formula; symmetry; system; method; result; experiment
B12 Rh28 S1; P3m1; no spin; r2SCAN; formation energy -0.22 eV per atom; -
3R-CuGaO2; -; -; HSE06; computed band gap 2.50 eV; band gap = 2.55 eV (powder, optical absorption)
Cu2 Ge1 O3; Cc; Ir_Ge center; r2SCAN, against HSE06's band edges; "acceptor level above the VBM 1.00 eV; depth ΔE of the deepest defect level from the closer of E_c and E_v 0.55 eV"; -
Ag4 Er3 Sn4; Immm; (121) facet; RPBE; adsorption energy of atomic nitrogen at the GGA-RPBE level -0.98 eV; -
α-ZnP2; -; -; HSE06; V/N 20.0 A^3/atom; volume = 19.82 Å³/atom (diffraction)
As1 Nb1 O5; P4/n; -; r2SCAN+rVV10; computed band gap 3.50 eV; -
Sr2LuBiO6; P21/c; -; r2SCAN; "shear elastic modulus 73 GPa; Young's modulus E 186 GPa"; -
Cd3 Se2 Te1; Cc; (101) facet; r2SCAN+rVV10; surface energy per unit area 0.43 J/m^2; -
K1 Na1 Nd1 O5 Ta1; P4/nmm; -; r2SCAN; "depth of the in-gap state of the self-trapped hole 2.61 eV; hole self-trapping energy 0.81 eV"; -
Ca8 Co1 F48 Si8; P1; -; r2SCAN; V/N 13.9 A^3/atom; -
Li3Ag3Sn; P63/m; (20-21) surface; r2SCAN+rVV10; electron work function 3.67 eV; -
Al6 O16 Sr4 W1; I-43m; -; HSE06; minimum vertical separation between the two lowest conduction bands near the CBM (HSE06, up to 5 eV) 0.65 eV; -
Ba3Mo2O9; R-3m; -; HSE06; formation energy -2.55 eV per atom; -
Pt7 Ti1; I4/mmm; (001) facet; r2SCAN; surface energy per unit area 1.88 J/m^2; -
BeCdSi2P4; I-42m; -; r2SCAN+rVV10; net magnetic moment μ 0.00 μB per atom; -
Br4 Rb1 Tm1; C2/c; -; r2SCAN+rVV10; formation energy -2.07 eV per atom; -